Computed values

* WReS3Te (P3m1, #156), applied [0001]–[1-100] shear of +3.38%: r²SCAN+D3(BJ) lowest optical phonon at the zone centre (negative if imaginary) 18.12 cm⁻¹
* GaSeCl (P2_1/m, #11): HSE06+D3 lowest optical phonon at the zone centre (negative if imaginary) 49.97 cm⁻¹
* ZnRh2Ga (Fm-3m, #225): r²SCAN lowest optical phonon at the zone centre (negative if imaginary) 190.7 cm⁻¹
* brookite (TiO2), +0.8% [001] uniaxial strain: r²SCAN lowest optical phonon at the zone centre (negative if imaginary) 121.2 cm⁻¹, mean electronic relative permittivity 6.350, long-wavelength refractive index (mean over directions) 2.520 [experimental value: unstrained TiO2 (brookite, Pbca): refractive index 2.6 (at 589 nm, single listed value); unstrained TiO2 (rutile, P42/mnm): electronic permittivity 7.37 (weighted mean over directions)]
* Sc4InAl (P-6m2, #187), applied [0001]–[1-100] shear of +3%: r²SCAN lowest optical phonon at the zone centre (negative if imaginary) 80.53 cm⁻¹
* BaCo2Sb2 (I4/mmm, #139): r²SCAN lowest optical phonon at the zone centre (negative if imaginary) 64.05 cm⁻¹
* TiNBr (R-3m), -3% uniaxial strain along [11-20]: HSE06+D3(BJ) lowest optical phonon at the zone centre (negative if imaginary) 86.01 cm⁻¹
* HfVSnS6 (R3, #146): rVV10 lowest optical phonon at the zone centre (negative if imaginary) 54.18 cm⁻¹
* K3ScCl6 (R-3, #148), ε = +2.4% along [0001], all other strain components zero: MACE-MPA-0 (machine-learned potential) lowest optical phonon at the zone centre (negative if imaginary) 45.50 cm⁻¹
* Nb3Pd2 (I4/mmm, #139), -1.5% (001) biaxial strain: r²SCAN lowest optical phonon at the zone centre (negative if imaginary) 82.44 cm⁻¹
* TaPt (Cmcm, #63), +3% (010) biaxial strain: EAM (force field) lowest optical phonon at the zone centre (negative if imaginary) -25.81 cm⁻¹
* CaScZn4 (Pmmm, #47), -1% (001) biaxial strain: PET-MAD-S 1.6 (machine-learned potential) lowest optical phonon at the zone centre (negative if imaginary) 91.55 cm⁻¹
* Cu4Si (Im-3m): PBEsol lowest optical phonon at the zone centre (negative if imaginary) -89.13 cm⁻¹
* Al4NP2As (Pmm2), +1% uniaxial strain along [001], other dimensions held: r²SCAN lowest optical phonon at the zone centre (negative if imaginary) 104.8 cm⁻¹
* Sc2TiN3 (Immm, #71), fixed Sc2ZrN3 cell: PBEsol lowest optical phonon at the zone centre (negative if imaginary) 148.9 cm⁻¹
* K2AuH5 (I4mm, #107): PBEsol lowest optical phonon at the zone centre (negative if imaginary) 87.73 cm⁻¹, mean electronic relative permittivity 3.505, long-wavelength refractive index (mean over directions) 1.872
* Ga5P2As3 (Imm2, #44): PET-OMat-S+D3(BJ) (machine-learned potential) lowest optical phonon at the zone centre (negative if imaginary) 63.87 cm⁻¹, mean lattice thermal conductivity at 300 K 28.27 W/(m K), mean lattice thermal conductivity at 300 K with a single isotope of each element 28.75 W/(m K)
* Na3AgTe (P63/m): r²SCAN lowest optical phonon at the zone centre (negative if imaginary) -33.38 cm⁻¹
* orthorhombic ZnAs, pressurized to 8 GPa: PBEsol lowest optical phonon at the zone centre (negative if imaginary) 43.86 cm⁻¹, mean lattice thermal conductivity at 300 K 3.317 W/(m K), mean lattice thermal conductivity at 300 K with a single isotope of each element 3.334 W/(m K) [experimental value: ZnAs (Pbca) at ambient pressure: thermal conductivity 2 W/(m K) (295 K, total conductivity measured at 2-400 K)]
* Ti3NiPd2Ge3 (Amm2, #38): PBEsol lowest optical phonon at the zone centre (negative if imaginary) 88.63 cm⁻¹
* CaPdTe (P-6m2, #187): rev-vdW-DF2 lowest optical phonon at the zone centre (negative if imaginary) 22.13 cm⁻¹
* Pd3In (Pm-3m, #221), -1% [001] uniaxial strain: LDA lowest optical phonon at the zone centre (negative if imaginary) 126.0 cm⁻¹
* Cs2KPdCl5F (Cm, #8): SevenNet-l3i5 (machine-learned potential) lowest optical phonon at the zone centre (negative if imaginary) 37.40 cm⁻¹
* W8NbMo (P-1, #2), -4.5% biaxial strain parallel to (001), zero out-of-plane strain: r²SCAN lowest optical phonon at the zone centre (negative if imaginary) 152.8 cm⁻¹